Computed values

Calculations on tetragonal Al2Cu (space group No. 139) with PBE yield a density of states N(E) averaged over approximately E_F ± 0.2 eV of 0.365 states/eV per atom.
With PBE, we obtain for monoclinic PdPtGe (space group No. 6) (-1.6% biaxial strain parallel to (010)) a calculated E_gap of 0.0 eV.
With HSE06@PBE, we obtain for cotunnite-type strontium hydride (space group No. 62) (-1.2% biaxial strain parallel to (001)) a calculated E_gap of 4.2 eV.
Calculations on cubic ordered Cd0.5Mg0.5 (space group No. 221) with PET-OMat-S (machine-learned potential) yield a single-crystal elastic constant C11 of 34.77 GPa, a single-crystal elastic constant C12 of 42.92 GPa and a single-crystal elastic constant C44 of 21.32 GPa.
Calculations on monoclinic Li5SbO5 (space group No. 12) (uniaxial [001] strain of +1.5%) with PBEsol yield an electron effective mass of 0.53 m_e.
Calculations on TaP (space group I41md) (-2.4% uniaxial strain along [100]) with r2SCAN (remark: without LO-TO splitting) yield a maximum zone-center phonon frequency (no LO-TO splitting) of 413 cm^-1. Measurements on unstrained TaP (I41md) find a highest zone-centre phonon of 411 cm⁻¹ (single crystal, Raman at room temperature).
With PBE, we obtain for hexagonal CdGeAs4P2 (space group No. 187) (pressure: 3 GPa) a density of states N(E) averaged over approximately E_F ± 0.2 eV of 0.343 states/eV per atom.
With r2SCAN, we obtain for cubic Sr2MgWO6 (strontium magnesium tungstate) (space group No. 225) (pressure: 2 GPa) a calculated lowest direct bandgap of 3.359 eV. When Sr2MgWO6 (I4/m) at ambient pressure is measured, the optical gap is 3.6 eV (at room temperature, from the onset of optical absorption).
With PBE+D3(BJ), we obtain for tetragonal Sn2ZnO3 (space group No. 129) a V/N of 17 Å3/atom.
With CHGNet 0.3.0 (machine-learned potential), we obtain for MnP-type NiSi (space group Pnma) (-0.8% biaxial strain in the (001) plane) a V/N of 12 Å3/atom. In experiments on unstrained NiSi (Pnma), the volume is 12.10 Å³/atom (diffraction).
Calculations on orthorhombic BaSrZr2O6 (space group No. 25) with PBE yield a V/N of 15 Å3/atom.
Calculations on hexagonal SrGa2 (strontium digallide) (space group No. 191) with optB88-vdW yield a V/N of 26 Å3/atom.
Calculations on 1T-hafnium diselenide with optB88-vdW yield a bulk modulus B_0 of 33 GPa.
With r2SCAN, we obtain for rutile ferrous fluoride (space group No. 136) (at the lattice parameters of MnF2) a highest spin moment of any atom of 3.440 μ_B. In the lab, unstrained FeF2 (P42/mnm) shows an ordered moment of 4 μB (for Fe, 23 K).
With LDA, we obtain for β-cobalt (AFM, alternating (111) planes) (remark: doubtful: it includes the strain energy of another functional's geometry) a relative energy (reference: run with ferromagnetic initial moments) of 39.63 meV per Co atom.
Calculations on tetragonal ordered HgTe0.5S0.5 (space group No. 115) (at the lattice parameters of Cd2TeS) with PBE0 yield a calculated lowest direct bandgap of 0.568 eV.
With MACE-MPA-0 (machine-learned potential), we obtain for tetragonal HfZrNbGeO8 (space group No. 82) a frequency of the lowest Γ-point optical mode (negative values denote imaginary frequencies) of 121.7 cm^-1.
Calculations on Ba2LaTaO6 (space group C2/m) with PBE yield a directionally averaged hole effective mass (harmonic mean) of 1.803 m_e.
With PW91, we obtain for orthorhombic Ta2W2C3N (space group No. 42) (remark: doubtful: it includes the strain energy of another functional's geometry) a formation energy from the elements of -0.4 eV atom⁻¹.
Calculations on hexagonal Ca2Sc2CAs2 (space group No. 187) (uniaxial [0001] strain of +2.4%) with PET-MAD-S 1.6 (machine-learned potential) yield a V/N of 24 Å3/atom.
Calculations on calcite-type sodium nitrate with r2SCAN yield a calculated lowest direct bandgap of 3.829 eV.
Calculations on orthorhombic Cr6BC3 (space group No. 38) with PBE yield a V/N of 9 Å3/atom.
With LDA, we obtain for monoclinic SnGeSi (space group No. 12) (remark: doubtful) a density of states N(E) averaged over approximately E_F ± 0.2 eV of 0.032 states/eV per atom.
With PBEsol, we obtain for monoclinic YScTa2O8 (space group No. 3) (remark: doubtful) a directionally averaged hole effective mass (harmonic mean) of 2.646 m_e.